Calculated properties

When corundum-type In2O3 [#167] is calculated with HSE06@PBE, the calculated band gap is 2.72 eV. Experimentally, In2O3 (R-3c) has an optical gap of 3.08 eV (rhombohedral (corundum-type), from the matched diffraction card and hexagonal indexing, powder, UV-visible absorption).
We ran PET-OMat-S (machine-learned potential) on TiCoNi2Si2 [#26] and found that its lowest optical phonon at the zone centre (negative if imaginary) is 100.6 cm⁻¹.
When Zn substituting for Ga (site 2 of 4) in Ga4TeSe3 [P3m1] (1 in 16) is calculated with SevenNet-0+D3(BJ) (machine-learned potential), the substitution energy is 0.55 eV.
When the (0001) surface of Mg3P2 [P-3m1] (13.0 Å film) is calculated with HSE, the ionization energy is 4.26 eV.
When a (11-20)-oriented surface of Cs2PtCl3I3 [#160] (slab thickness = 12.1 Å) is calculated with GGA-PBEsol (remark: doubtful: it includes the strain energy of another functional's geometry), the surface energy is 0.11 J/m².
When indium incorporated on the silicon sublattice in zinc-blende SiC (substitution level 1/27) is calculated with PBE0 (remark: doubtful), the net spin moment of the cell is 0.250 μB and the largest spin moment on one atom is 0.023 μB.
When a sheet of alpha-TiCl3 [R-3] (2 layers) is calculated with DFT-LDA, the density of states within about 0.2 eV of the Fermi level is 0.684 states/eV per atom, the spin polarisation near the Fermi level is 96.22 % and the largest spin moment on one atom is 0.845 μB.
When a (100)-oriented surface of Ru3RhCo2Al6 [#10] (slab thickness = 12.4 Å) is calculated with GGA-PBEsol, the density of states within about 0.2 eV of the Fermi level is 0.720 states/eV per atom.